First-principles data

## Si2Sr (P-3m1)
OFR2 results
cell volume per atom: 23.1 A^3/atom
measured: Si2Sr (P4332): volume = 23.26 Å³/atom (diffraction)

## MgPb2SSe2 (Imm2), -0.75% uniaxial strain parallel to [100]
hybrid DFT (HSE06) results
computed minimum vertical band gap: 1.640 eV

## AlAu4Hf (Cmmm)
PET-MAD-S 1.6 (machine-learned potential) results
lowest zone-centre optic mode frequency (negative when imaginary): 36.18 cm⁻¹

## Sc3Y2N5 (I4/mmm)
PET-OMAD-S (machine-learned potential) results
bulk elastic modulus: 180 GPa

## C3TiVW (P3m1), +1% (10-10) biaxial strain
PBEsol+DMFT results
computed band gap: 0.00 eV

## In4NP3 (Amm2)
DFT (r2SCAN) results
lowest zone-centre optic mode frequency (negative when imaginary): 51.21 cm⁻¹

## AuRu2Sc3 (Cmmm)
DFT (r2SCAN) results
D(E) averaged from about 0.2 eV below to about 0.2 eV above E_F: 0.275 states/eV per atom
Drude plasma energy ħω_p averaged over directions: 4.146 eV
product of resistivity and electron mean free path, averaged over directions: 19.99 10⁻¹⁶ Ω m²

## CdHgS3SeZn2 (Amm2)
DFT-LDA results
remark: doubtful: it includes the strain energy of another functional's geometry
Cd3HgS3Se–Zn3HgS3Se mixing energy (Amm2 endmembers as reference): 8.111 meV per atom

## Te4Ti3Zr3 (Amm2), +1% uniaxial strain parallel to [100]
rVV10 results
lowest zone-centre optic mode frequency (negative when imaginary): 58.99 cm⁻¹

## Ca2Rh3Sb (R-3m)
PET-OMAD-S (machine-learned potential) results
formation energy: -0.62 eV per atom

## Co4Ga3Mn (R-3m)
HSE03 results
computed band gap: 0.00 eV

## B2GaInP4 (Amm2)
DFT (PBEsol) results
cell volume per atom: 16.5 A^3/atom

## CaLaRu2Sn2 (P4mm)
PBEsol+DMFT results
max. long-lived d moment (PM state): 0.074 μB
largest equal-time local magnetic moment of any d shell: 1.453 μB
quasiparticle mass enhancement: 1.081

## Cu5Ge (R32)
MACE-MPA-0 (machine-learned potential) results
remark: without LO-TO splitting
top zone-centre optical mode: 227 cm⁻¹

## AgH6Rb2Rh (P-3m1), -1.5% (0001) biaxial strain
PET-MAD-S 1.6 (machine-learned potential) results
strain-induced change in total energy: 1.199 meV per atom
average in-plane stress (tensile positive): -0.804 GPa

## Zn2SnSe4 (I-42m)
SG4 results
reciprocal of the direction-averaged inverse hole effective mass: 0.246 mₑ

## C4MoTi3 (I4/mmm)
DFT (PBEsol) results
formation energy: -0.76 eV per atom

## BIn2Sb3 (I-4m2)
DFT (PBEsol) results
C33: 86.58 GPa
C44: 29.39 GPa
Poisson's ratio (Voigt–Reuss–Hill average): 0.322
empirically estimated Vickers hardness: 3.326 GPa
longitudinal sound velocity v_l (polycrystalline): 3.765 km s⁻¹
transverse wave speed c_T in a polycrystalline solid: 1.931 km s⁻¹

## Al6CuPt2 (P-3m1)
DFT (r2SCAN) results
phonon-limited basal-plane resistivity at 300 K: 7.335 μΩ-cm
c-axis ρ_e-ph at 300 K: 11.00 μΩ-cm
λ: 0.364
electron mean free path λ (300 K): 13.23 nm

## CMgO3 (P321)
DFT (r2SCAN) results
lowest zone-centre optic mode frequency (negative when imaginary): 129.0 cm⁻¹
directionally averaged lattice thermal conductivity κ_L at 300 K: 10.25 W/m·K
basal-plane (⊥ c) lattice thermal conductivity at T = 300 K: 10.85 W/m·K
lattice thermal conductivity in the c direction at 300 K: 9.044 W/m·K
isotopically pure lattice thermal conductivity κ_pure at 300 K, averaged over x, y and z: 10.37 W/m·K
measured: CMgO3 (magnesite, R-3c): thermal conductivity = 5.83 W/(m K) (polycrystal, 298 K)

## GeLu3S2 (P-3m1)
SG4 results
D(E) averaged from about 0.2 eV below to about 0.2 eV above E_F: 0.339 states/eV per atom

## L12 TiPd3 (Pm-3m), -3% uniaxial strain along [111]
WC results
remark: doubtful: the average over energy may be far from the value at the Fermi level itself, and can even change the other way
D(E) averaged from about 0.2 eV below to about 0.2 eV above E_F: 0.574 states/eV per atom
average band velocity magnitude at E_F: 2.100 10⁵ m/s

## MoSi (P213)
DFT-LDA results
D(E) averaged from about 0.2 eV below to about 0.2 eV above E_F: 0.682 states/eV per atom

## AlCdInTe4 (I-4)
DFT (PBEsol) results
remark: without LO-TO splitting
top zone-centre optical mode: 311 cm⁻¹